At the HSE06@PBE level, the (100) surface of stishovite (SiO2) (10.5 Å thick film) shows a theoretical direct gap Eg,dir of 6.686 eV. Experimentally, bulk SiO2 (P42/mnm) has an optical gap of 8.75 eV (single crystal, 290 K, optical absorption threshold). At the DFT (LDA) level, the (010) surface of In2GaSb3 [Imm2] (13.5 Å film) shows a theoretical direct gap Eg,dir of 0.248 eV. According to r2SCAN+D3(BJ), beta-Ga2O3 has a theoretical direct gap Eg,dir of 3.053 eV. Experimentally, Ga2O3 (C2/m) has a smallest direct gap of 4.9 eV (β, ARPES). At the optB88-vdW level, the (10-10) surface of Ga3AlIn2N6 [P31m] (14.8 Å thick film) shows a theoretical direct gap Eg,dir of 1.328 eV.